Simulation summary

When trigonal TaTi₂Co₉ (P3̄m1, No. 164) is calculated with HSE06, the cell volume per atom is 11.2 Å^3/atom.

When monoclinic IrN₂ (P2₁/c, No. 14) (+1.5% [100] uniaxial strain) is calculated with LDA, the cell volume per atom is 9.0 Å^3/atom.

We ran GFN1-xTB (tight binding) on rhombohedral ordered GaP₀.₈Sb₀.₂ (R3m, No. 160) (at p = 3 GPa) and found that its cell volume per atom is 22.7 Å^3/atom.

We ran PET-MAD-S 1.6+D3(BJ) (machine-learned potential) on hexagonal PtS₂ (P6₃mc, No. 186) and found that its cell volume per atom is 18.9 Å^3/atom. Experimentally, PtS2 (P-3m1) has a volume of 18.26 Å³/atom (diffraction).

When W3MoS7O (Pm) is calculated with rVV10, the cell volume per atom is 17.9 Å^3/atom.

When tetragonal BeZnO₂ (I4̄2d, No. 122) (+0.5% isotropic strain within the (100) plane) is calculated with r2SCAN, the cell volume per atom is 9.1 Å^3/atom.

When monoclinic Ba₂Cu₂STeSe (Cm, No. 8) (+1% isotropic strain within the (001) plane) is calculated with PET-MAD-S 1.6 (machine-learned potential), the cell volume per atom is 26.3 Å^3/atom.

We ran SevenNet-0 (machine-learned potential) on trigonal Li₂SiF₆ (P3̄1m, No. 162) and found that its cell volume per atom is 9.4 Å^3/atom.

When columbite TiO₂ (-0.5% isotropic strain within the (001) plane) is calculated with PBEsol, the cell volume per atom is 10.1 Å^3/atom. Measurements on unstrained TiO2 (P42/mnm) find a volume of 10.40 Å³/atom (diffraction).

When tetragonal FeAl₃ (P4₂/mnm, No. 136) is calculated with PBEsol, the cell volume per atom is 15.2 Å^3/atom.

We ran r2SCAN on Ag6In (C2/m) and found that its cell volume per atom is 17.9 Å^3/atom.

We ran r2SCAN on tetragonal KInTe₂ (I4̄m2, No. 119) and found that its cell volume per atom is 36.8 Å^3/atom. In experiments on KInTe2 (I4/mcm), the volume is 33.53 Å³/atom (diffraction).